{"formula": "BaAuSn3", "sg": "I4mm", "xc": "DFT-LDA", "bulk modulus [GPa]": 64}
{"formula": "Zr3N4", "sg": "Pnma", "xc": "r2SCAN+D4", "bulk modulus [GPa]": 209, "measured": "Zr3N4 (I-43d): bulk modulus = 213 GPa (equation of state)"}
{"formula": "Na2CrF4", "sg": "P21/c", "xc": "r2SCAN+U", "bulk modulus [GPa]": 51}
{"formula": "calcium fluosilicate", "sg": "R-3", "xc": "r²SCAN", "bulk modulus [GPa]": 12}
{"formula": "LiLa3Ge3", "sg": "C2/m", "xc": "r²SCAN", "bulk modulus [GPa]": 60}
{"formula": "LuRh3C", "sg": "Pm-3m", "xc": "r2SCAN+rVV10", "bulk modulus [GPa]": 231}
{"formula": "Ni8Sn7Si(BO3)16", "sg": "R-3", "xc": "r2SCAN+U", "bulk modulus [GPa]": 178}
{"formula": "InAlGeS", "sg": "I212121", "xc": "r²SCAN", "bulk modulus [GPa]": 58}
{"formula": "YCuTe2", "sg": "P2/m", "xc": "r2SCAN+rVV10", "bulk modulus [GPa]": 50}
{"formula": "Nb4AlC3", "sg": "P63/mmc", "xc": "r²SCAN", "bulk modulus [GPa]": 226}
{"formula": "La2Ni15In11", "sg": "Cm", "xc": "r²SCAN", "bulk modulus [GPa]": 121}
{"formula": "Heusler Au2ZrIn", "sg": "Fm-3m", "xc": "r²SCAN", "bulk modulus [GPa]": 138}
{"formula": "Er4CuS3", "sg": "Cmmm", "xc": "r²SCAN", "bulk modulus [GPa]": 89}
{"formula": "TiTa2Fe8Al", "sg": "P3m1", "xc": "r²SCAN", "bulk modulus [GPa]": 162}
{"formula": "CdSb2O6", "sg": "P-31m", "xc": "r2SCAN+rVV10", "bulk modulus [GPa]": 135}
{"formula": "Sn13O10F6", "sg": "C2/c", "xc": "r²SCAN", "bulk modulus [GPa]": 15}
{"formula": "Rh2CuZn3", "sg": "Cmmm", "xc": "r2SCAN+rVV10", "bulk modulus [GPa]": 179}
{"formula": "Y5SnSe4", "sg": "I4/m", "xc": "r2SCAN+rVV10", "bulk modulus [GPa]": 78}
{"formula": "Ca2Cu17", "sg": "R-3m", "xc": "r²SCAN", "bulk modulus [GPa]": 117}
{"formula": "CaPtSi", "sg": "P21/c", "xc": "r²SCAN", "bulk modulus [GPa]": 65}
{"formula": "Eu3Ti2O7", "sg": "I4/mmm", "xc": "r²SCAN", "bulk modulus [GPa]": 167}
{"formula": "Mg5Hg3", "sg": "P63/mcm", "xc": "r²SCAN", "bulk modulus [GPa]": 47}
{"formula": "TiRu7O16", "sg": "Immm", "xc": "r²SCAN", "bulk modulus [GPa]": 262}
{"formula": "Ba2PdO3", "sg": "Immm", "xc": "r²SCAN", "bulk modulus [GPa]": 97}
{"formula": "BaGeTeO6", "sg": "P-6c2", "xc": "r2SCAN+rVV10", "bulk modulus [GPa]": 110}
{"formula": "Mg4Ag3Zn", "sg": "R-3m", "xc": "r²SCAN", "bulk modulus [GPa]": 67}
{"formula": "Ca4Cu3Al", "sg": "Cm", "xc": "r²SCAN", "bulk modulus [GPa]": 38}
{"formula": "rubidium gadolinium bis(molybdate)", "sg": "Pbcn", "xc": "r²SCAN", "bulk modulus [GPa]": 33}
{"formula": "Y4Al2N", "sg": "I4/mmm", "xc": "GGA-PBEsol", "bulk modulus [GPa]": 70}
{"formula": "Ca2ZrO3", "sg": "Immm", "xc": "r²SCAN", "bulk modulus [GPa]": 151}
{"formula": "Zr2SiN", "sg": "P63/mmc", "xc": "r²SCAN", "bulk modulus [GPa]": 171}
{"formula": "Ce2Ni5C3", "sg": "P4/mbm", "xc": "r²SCAN", "bulk modulus [GPa]": 151}